Calculated properties

CuSe (space group F-43m) was studied in LDA, where its density of states within about 0.2 eV of the Fermi level equals 0.795 states/eV per atom and its mean Fermi velocity equals 5.367 10⁵ m/s.
Within PET-MAD-S 1.6 (machine-learned potential), Y3ScIn4Ga4N12 (space group P3m1) is found to have a volume of 12 Å³/atom.
Cs2LiInI6 (space group P4/mmm) was studied in PET-MAD-S 1.6 (machine-learned potential), where its volume equals 43 Å³/atom.
Experimentally, BaTiO3 (R3m) at ambient pressure has a = 5.656, c = 6.953 Å (diffraction). Experimentally, BaTiO3 (phase not stated) at ambient pressure has a density of 5.9 g/cm³ (described as isotropic). Within PBE, rhombohedral BaTiO3 (space group R3m) (at 3 GPa) is found to have a lattice constant a of 5.698 Å, a lattice constant c of 7.016 Å, a density of 5.888 g/cm³, a mean distance to the nearest neighbour of 2.063 Å, a shortest distance from Ba to its first shell of neighbours of 2.787 Å and a longest distance from Ba to its first shell of neighbours of 2.934 Å.
Within r2SCAN, an atomically thin sheet of ordered W0.5Mo0.5Te2 (isotropic in-plane strain of +0.8%) is found to have a lowest optical phonon at the zone centre (negative if imaginary) of 73.03 cm⁻¹.
Pb2HfTiO6 (space group I4mm) was studied in SevenNet-0 (machine-learned potential), where its formation energy equals -2.5 eV/atom.
InGa2AlSb4 (space group Cm) (under 4.5 GPa pressure) was studied in PBEsol, where its longest distance from In to its first shell of neighbours equals 2.739 Å and its change in volume equals -7.361 %.
Within PBE+D3(BJ), ordered MoS0.25Se1.75 (space group Cm) (+1.6% (100) biaxial strain) is found to have a lattice constant a of 25.81 Å, a lattice constant b of 3.314 Å, a lattice constant c of 5.737 Å, a density of 6.725 g/cm³, a mean distance to the nearest neighbour of 2.506 Å and a shortest distance from Mo to its first shell of neighbours of 2.413 Å.
InGa4AlP6 (space group P3m1) was studied in LDA, where its volume equals 21 Å³/atom.
Experiment gives ZrTiO4 (alloy, Pbcn) a formation enthalpy of -2024 kJ/mol (298.15 K, oxide-melt solution calorimetry). ordered Ti0.5Zr0.5O2 (space group Pmmn) was studied in PBEsol (remark: doubtful: it includes the strain energy of another functional's geometry), where its formation energy equals -3.2 eV/atom.
A sheet of MoTe2 was studied in r2SCAN+rVV10, where its ionization energy equals 5.1 eV.
Within PBEsol, TiSiO4 (space group P63mc) (remark: without LO-TO splitting) is found to have a highest zone-center phonon frequency of 1130 cm-1.